formula	space group	system	theory	remark	result	experimental value
skippenite (Bi₂Se₂Te)	R3̄m, No. 166	uniaxially strained by +1.6% along [112̄0]	GFN1-xTB (tight binding)	-	energy relative to the unstrained cell 0.835 meV/atom; uniaxial stress, positive in tension 0.608 GPa	-
TaMo₃S₈	P6̄m2, No. 187	(0001) plane strained biaxially by -1.5%, remaining dimensions unchanged	GFN1-xTB (tight binding)	doubtful: it relaxed to a cell whose proportions differ from the given one's by over 8%	density of states within about 0.4 eV of the Fermi level 0.210 states/eV per atom; energy relative to the unstrained cell 4.798 meV/atom; mean in-plane stress, positive in tension -3.089 GPa	-
SrCo₂As₂	I4/mmm, No. 139	-	r2SCAN meta-GGA	-	density of states within about 0.2 eV of the Fermi level 0.552 states/eV per atom; spin polarisation near the Fermi level 20.73 %; largest spin moment on one atom 0.698 μB	-
CaPbSn2O6	P4/mmm	-	r2SCAN meta-GGA	-	volume 13.3 Å³ per atom	-
Ca2ZrTiO6	P4/mmm	-	GGA-PBEsol	without LO-TO splitting	top optical phonon 859 cm⁻¹	-
ZrSnS₄	-	isolated sheet, uniaxially strained in-plane by +2%, normal to a shortest lattice vector	GGA-PBE	-	energy relative to the unstrained cell 2.480 meV/atom; uniaxial stress, positive in tension 1.031 N/m	-
Li₂SnF₆	P3̄1m, No. 162	uniaxially strained by -0.5% along [112̄0]	PW91	-	volume 11.5 Å³ per atom	-
Zn₂AgAl	F4̄3m, No. 216	-	GGA-PBE	without LO-TO splitting	top optical phonon 182 cm⁻¹	-
Zr₂PtNi	P4/mmm, No. 123	-	WC	-	density of states within about 0.2 eV of the Fermi level 1.117 states/eV per atom; mean Fermi velocity 3.957 10⁵ m/s	-
ordered InSe₀.₇₅S₀.₂₅	R3m, No. 160	(0001) plane strained biaxially by -2.4%, remaining dimensions unchanged	r²SCAN+D3(BJ)	doubtful: it includes the strain energy of another functional's geometry	energy relative to the unstrained cell 9.204 meV/atom	-
InAl3PAs3	Pm	-0.8% uniaxial strain along [001]	GGA-PBEsol	-	longest distance from Al to its first shell of neighbours 2.480 Å; mean transverse strain 0.217 %	-
AsAlN₂	P3m1, No. 156	-	r2SCAN meta-GGA	doubtful: the gap is so narrow that the bands may be crossed or inverted	calculated smallest direct gap 0.571 eV	-
ordered WGe₀.₅Si₁.₅	C2/m, No. 12	-	r2SCAN meta-GGA	-	density of states within about 0.4 eV of the Fermi level 0.119 states/eV per atom	-
AuAlSe₂	-	isolated sheet, ε_biax = +1.5% in plane	rSCAN	-	energy relative to the unstrained cell 3.085 meV/atom; mean in-plane stress, positive in tension 0.749 N/m	-
C15 TaV₂	Fd3̄m, No. 227	-	GGA-PBE	-	volume 15.2 Å³ per atom	volume 15.29 Å³/atom (diffraction)
PbMnCl2I2	-	sheet	GGA-PBEsol	-	net moment 0.83 μB per atom	-
LiMgAuSn	F4̄3m, No. 216	-	SCAN	-	density of states within about 0.2 eV of the Fermi level 0.131 states/eV per atom	-
FeCoB	Amm2, No. 38	uniaxially strained by +1.5% along [100]	PET-OMat-S (machine-learned potential)	-	volume 8.9 Å³ per atom	-
FeB-type TiSi	-	-	r2SCAN meta-GGA	-	volume 14.7 Å³ per atom	-
Ruddlesden-Popper Sr₃Mo₂O₇	I4/mmm, No. 139	(001) biaxial strain, ε = -1%	GGA-PBE	-	lattice constant a 3.956 Å; lattice constant c 20.79 Å; density 5.783 g/cm³; mean distance to the nearest neighbour 2.143 Å; shortest distance from Sr to its first shell of neighbours 2.453 Å; longest distance from Sr to its first shell of neighbours 2.814 Å	unstrained Sr3Mo2O7 (I4/mmm): a = 3.967, c = 20.588 Å (powder, X-ray diffraction)
RuCuAl₄	I422, No. 97	+1% strain along [110], no Poisson relaxation	GGA-PBE	-	mean distance to the nearest neighbour 2.576 Å; shortest distance from Cu to its first shell of neighbours 2.572 Å; longest distance from Cu to its first shell of neighbours 2.586 Å	-
SrCu₂S₂	I4/mmm, No. 139	-	rSCAN	-	volume 17.8 Å³ per atom	-
ordered Ge₀.₂₅Si₀.₇₅	P4̄m2, No. 115	with the lattice vectors of SnSi₃	GGA-PBEsol	without LO-TO splitting	top optical phonon 425 cm⁻¹	Ge0.25Si0.75 (diamond-type random alloy, Fd-3m): highest zone-centre phonon 502 cm⁻¹ (film, 300 K, Raman scattering)
Co₂Ir	I4/mmm, No. 139	at 5 gigapascals	GGA-PBE	-	density of states within about 0.4 eV of the Fermi level 1.301 states/eV per atom; largest spin moment on one atom 1.470 μB	-
fluorite-type NbH2	Fm-3m	-	DFT-LDA	-	density of states within about 0.2 eV of the Fermi level 0.314 states/eV per atom; mean Fermi velocity 5.663 10⁵ m/s; shear modulus (Hill average) 83.68 GPa; Young's modulus (Hill average) 220.3 GPa; elastic constant C11 297.1 GPa; elastic constant C12 151.6 GPa	-
K₂Na₂OI₂	I4/mmm, No. 139	-	r2SCAN meta-GGA	doubtful: it includes the strain energy of another functional's geometry	energy of formation -1.50 eV per atom	-
SmCo₂Ge₂	I4/mmm, No. 139	(001) biaxial strain, ε = -2.4%	MACE-MPA-0 (machine-learned potential)	-	volume 16.0 Å³ per atom	-
ScAlTe₃	P3m1, No. 156	-	r²SCAN+D3(BJ)	-	mean electron mass 0.57 electron masses	-
AuCoAsO₄	P2₁/c, No. 14	-	r2SCAN meta-GGA	-	largest spin moment on one atom 2.660 μB	-
CoPd	P6̄m2, No. 187	-	GGA-PBEsol	-	volume 12.8 Å³ per atom	-
Ge	-	sheet	GFN1-xTB (tight binding)	-	lowest optical phonon at the zone centre (negative if imaginary) -85.14 cm⁻¹	-
Ga₂Al₂B₃As₇	I4̄m2, No. 119	uniaxially strained by +2.4% along [100]	revTPSS	-	calculated band gap 0.42 eV	-